ordered Ge₀.₅Si₀.₅O₂ in Cmmm, -1.5% isotropic strain within the (001) plane by rigid-ion Morse (force field) -> strain energy per atom 6.277 meV atom⁻¹, mean in-plane stress (negative in compression) -7.812 GPa
InScN2 in R3m by GGA-PBEsol -> B0 142 GPa
Ca₃Cd₈ in Im3̄m by GGA-PBEsol -> formation energy per atom -0.25 eV per atom
In5AlP4As2 in P3m1 by SCAN (remark: doubtful: it includes the strain energy of another functional's geometry) -> formation energy per atom -0.36 eV per atom
ordered PbS₀.₅Se₀.₅ in Pmmn by GGA-PBE (remark: without LO-TO splitting) -> maximum zone-center phonon frequency (no LO-TO splitting) 180 cm-1
ordered Sn₀.₃Ge₀.₇ in R3m by PET-OMAD-S (machine-learned potential) -> elastic modulus C44 24.74 GPa, νH 0.278, empirically estimated Vickers hardness 4.176 GPa, longitudinal wave velocity of the polycrystalline aggregate 4.054 km/s, vt (polycrystal) 2.250 km/s, ΘD (elastic) 250.9 K
matlockite ClFPb, -0.75% isotropic strain within the (001) plane by HSE -> computed lowest direct band-gap energy E_dir 4.648 eV [lab value: unstrained ClFPb (P4/nmm): optical gap = 4.59 eV (single crystal, transmission edge)]
MoSTe in R3m, at 2 GPa by DFT-LDA -> volume 19.6 Å^3/atom